First-principles data

crystal & space group & system & experiment & theory & remark & result \\
\hline
monoclinic ordered Sn0.25Si0.75Se2 & C2, #5 & - & - & N12 & - & cell volume per atom 28 Å³/atom \\
trigonal Ca3Zn2Ga & P-3m1, #164 & (10-10) in-plane biaxial strain of +1%, no out-of-plane cell relaxation & - & WC & - & average DOS within approximately ±0.4 eV of the Fermi level 0.572 states/eV per atom \\
tetragonal La2TiZnAs2O2 & P-4m2, #115 & +1.5% [100] uniaxial strain & - & r2SCAN & - & cell volume per atom 19 Å³/atom \\
monoclinic Cd2HgBeTe4 & Cm, #8 & - & - & HSE06 & - & heat of formation -0.4 eV/atom \\
CdSnSeTe & - & ultrathin sheet, biaxial in-plane strain ε = -1% & - & WC & doubtful & VBM depth below vacuum 4.7 eV \\
trigonal TlGaSSe & P3m1, #156 & +2.25% [1-100] uniaxial strain & - & HSE06+D3 & - & calculated band-gap energy 0.8 eV \\
trigonal Ga3B3As4Bi2 & P3m1, #156 & +4.5% [11-20] uniaxial strain & - & PBEsol & - & strain energy 14.89 meV atom⁻¹; uniaxial normal stress (compression negative) 5.095 GPa \\
trigonal Cs2UI6 & P-3m1, #164 & - & - & r2SCAN & doubtful & average DOS within approximately ±0.2 eV of the Fermi level 0.484 states/eV per atom; near-EF spin polarization 100 % \\
FeCoPt4Ni4 & P4mm & - & - & PET-OMat-S (machine-learned potential) & - & K0 194 GPa \\
C5H12N2S & P21/c & at 1 GPa & - & rVV10 & doubtful: two programs disagree under rVV10 & hole effective mass (harmonic mean over directions) 3.044 m_e \\
FeCo4Pt6Zn & Pmm2 & - & - & HSEsol & - & total magnetic moment per atom 1.2 Bohr magnetons per atom \\
TaWC2 & Imm2 & - & - & HSE06 & - & cell volume per atom 11 Å³/atom \\
monoclinic InNbP2O8 & C2/m, #12 & - & - & EV93 & - & strong-absorption onset (α = 10 μm⁻¹) 3.392 eV; power reflection coefficient at 589 nm 12.01 %; index of refraction at 589 nm 2.060; absorption index k at 589 nm 0.000; index of refraction at 193 nm 1.446; absorption index k at 193 nm 0.855 \\
C6H4F4Br2P2 & P-1 & at 1.5 GPa & - & rVV10 & - & cell volume per atom 14 Å³/atom \\
hexagonal MnSe & P63mc, #186 & - & - & WC & not the ground state & total magnetic moment per atom 2.5 Bohr magnetons per atom \\
tetrataenite (FeNi) & - & - & Fe0.5Ni0.5 (alloy, Fm-3m): saturation moment per atom = 1.69 μB (experimental value quoted from Swartzendruber et al.) & PBEsol & - & total magnetic moment per atom 1.6 Bohr magnetons per atom \\